Experiment gives NaV2O5 (Pmmn) a volume of 12.12 Å³/atom (diffraction).
Task: estimate the DFT (r2SCAN) result for NaV2O5 in Pmmn.
Answer: cell volume per atom 12.2 Å3/atom

Task: estimate the DFT-PBEsol result for tetragonal SnTaBa2O6 in No. 123 (+1.5% biaxial strain in the (001) plane).
Answer: cell volume per atom 14.2 Å3/atom

Q: What does SevenNet-l3i5 (machine-learned potential) give for Fe3Pd2 in P4/mmm (remark: without LO-TO splitting)?
A: The highest-frequency Γ mode without LO–TO splitting is 353 cm^-1.

Task: estimate the r2SCAN+rVV10 result for rhombohedral rhenium ditelluride (ReTe2) in No. 160 (at 1.5 GPa).
Answer: electronic density of states at the Fermi level N(E_F) 0.736 states/eV per atom and Fermi-surface average of v_F 2.728 10⁵ m/s

Q: What does DFT (r2SCAN) give for monoclinic CrNaTeS4 in No. 10?
A: The m_h* (harmonic average over directions) is 1.478 m₀ and the highest spin magnetic moment among all atomic sites is 2.960 μ_B.

Q: What does DFT-PBEsol give for rhombohedral CrIn6O12 in No. 148?
A: The heat of formation is -1.59 eV/atom.

Task: estimate the DFT-PBEsol result for monoclinic AlGaIn3P2As3 in No. 8.
Answer: computed band-gap energy 0.37 eV

Q: What does MACE-MPA-0 (machine-learned potential) give for tetragonal FeScBC in No. 99?
A: The cell volume per atom is 10.8 Å3/atom.